Simulation summary

* trigonal Al9Cu4Ni2 [P-3m1]: EAM (force field) (remark: without LO-TO splitting) maximum zone-center phonon frequency (no LO-TO splitting) 308 cm-1
* orthorhombic Ni5CrTi6 [Cmmm]: MACE-MPA-0 (machine-learned potential) E_f -0.31 eV per atom
* orthorhombic Sc2Pb2O5 [Pbam], at 6 GPa: DFT-HSE06 theoretical min. direct gap 2.581 eV
* CsCrS2O8 [P-3]: DFT-PBEsol net spin moment 0.25 μB/atom [lab value: saturation moment per atom 0.25 μB (powder, 1.8 K, magnetisation against field)]